Task: estimate the PBE result for the oxygen-bridged silicon dimer terminated by H3CO– (left) and –Br (right) at a strain of +1.5%.
Answer: strain and steric energy 0.06 eV per dimer

Experimentally, RbI (Fm-3m) has a formation enthalpy of -330 kJ/mol (298 K, thermochemical table).
Task: estimate the r2SCAN+rVV10 result for rock-salt RbI (Fm-3m).
Answer: ΔHf -1.71 eV/atom

Q: What does r2SCAN+rVV10 give for the (0001) surface of GaAl (P3m1)?
A: The surface energy σ is 0.63 J m⁻².

Q: What does r2SCAN+rVV10 give for LaH2 (No. 156)?
A: The max. atomic moment is 0.14 μ_B, the μ0M is 0.04 T, the absolute value of the spin polarization at EF is 4 % and the energy of the lowest non-ferromagnetic order relative to the ferromagnetic state is 183 meV per magnetic atom.

Task: estimate the r2SCAN+rVV10 result for FrHf2N3 (P-3m1).
Answer: V/N 15.6 Å³/atom

Task: estimate the the study of a defect in HSE06 (on r2SCAN's structures) result for a hydrogen interstitial defect in V2LaRbO7 (No. 38).
Answer: HSE06 donor level of Hi below the conduction band minimum 0.63 eV, HSE06 acceptor ionisation energy of the defect, measured from the top of the valence band 2.32 eV and distance of the deepest charge transition level from the closer band edge, calculated with HSE06 0.63 eV

Task: estimate the r2SCAN+rVV10 result for Tl3SbO4 (No. 13).
Answer: crystallographic density Dx 9.14 g cm⁻³, energy above the lowest-energy combination of other phases 91 meV atom⁻¹ and energy of cohesion 3.75 eV/atom

Q: What does r2SCAN+rVV10 give for Lu2PoO2 (No. 139)?
A: The crystallographic density Dx is 10.64 g cm⁻³, the energy above the lowest-energy combination of other phases is -80 meV atom⁻¹ and the energy of cohesion is 6.56 eV/atom.

Q: What does PET-MAD, on a structure that it relaxed and DFT didn't give for a (001) slab of Nb4N5 (No. 87)?
A: The MLIP adsorption energy E_ads of H at the MLIP-relaxed geometry is -0.05 eV.

Task: estimate the VASP (PBE) result for Sb-doped Si(001) with +3.5% applied strain in Ga ambient (Δμ_Ga = −0.28 eV).
Answer: surface energy γ 1.13 J m⁻², critical Δμ for surface clearing -0.443 eV, distance from a phase boundary 0.13 eV and energy change upon segregation ΔE_seg -1.03 eV

Task: estimate the r2SCAN+rVV10 result for perovskite-type InSc3B.
Answer: ΔHf -0.49 eV/atom

Task: estimate the r2SCAN+rVV10 result for ZrAu2K2Te4 (No. 12).
Answer: ΔHf -0.80 eV/atom

Task: estimate the HSE06+D3 result for PdNa2Cl6 (No. 148).
Answer: V/N 22.4 Å³/atom

Q: What does r2SCAN give for Ta3LiO8 (No. 15)?
A: The ΔHf is -3.04 eV/atom.

In the lab, FeBr3 (R-3) shows a formation enthalpy of -268.2 kJ/mol (298 K).
Q: What does r2SCAN+rVV10 give for FeBr3 (No. 148)?
A: The ΔHf is -0.68 eV/atom.

Q: What does r2SCAN give for a (311) slab of PtEr2 (No. 225)?
A: The surface energy σ is 1.19 J m⁻².

Task: estimate the VASP (PBEsol with hybrid band edges) result for gallium-doped Ge–42% Si alloy grown at 900 °C with a dopant concentration of 10^19.3 cm⁻³.
Answer: log₁₀ of the hole density in cm⁻³ 19.30, log₁₀ of the solute saturation concentration in cm⁻³ 20.33 and μ − μ_sat -0.509 eV

Task: estimate the HSE06 result for KCsS2 (No. 194).
Answer: theoretical bandgap 2.48 eV

Task: estimate the DFT code (LDA) result for ⅔ Cl + ⅓ CN on Si(111) at −2% strain (remark: counted from the hydrogen-terminated face).
Answer: induced surface stress -0.0618 N/m

Task: estimate the VASP (PBEsol with hybrid band edges) result for a crystal of GaP grown at anion share 0.5 and a temperature of 800 °C, with zinc doping of 10^16.7 per cm³.
Answer: log₁₀ of the hole density in cm⁻³ 16.68, log₁₀(compensating charge density/cm⁻³) 12.79, log₁₀ of the solute saturation concentration in cm⁻³ 19.60 and μ − μ_sat -1.06 eV

Q: What does PBEsol give for a helium interstitial defect in AlTi3C2 MAX phase?
A: The binding energy of a single interstitial He atom is -2.68 eV, the volume occupied by a single inserted He atom is 4.1 Å^3 and the change in the cell's net magnetic moment due to a single helium interstitial is 0.00 μ_B.

Q: What does r2SCAN give for Al9Ir2Ba (No. 191)?
A: The V/N is 19.4 Å³/atom.

Task: estimate the r2SCAN result for AgLi3Cl4 (No. 8).
Answer: crystallographic density Dx 2.27 g cm⁻³ and energy above the lowest-energy combination of other phases 54 meV atom⁻¹

Task: estimate the r2SCAN result for WON (P21/c).
Answer: magnetic moment 0.00 μB/atom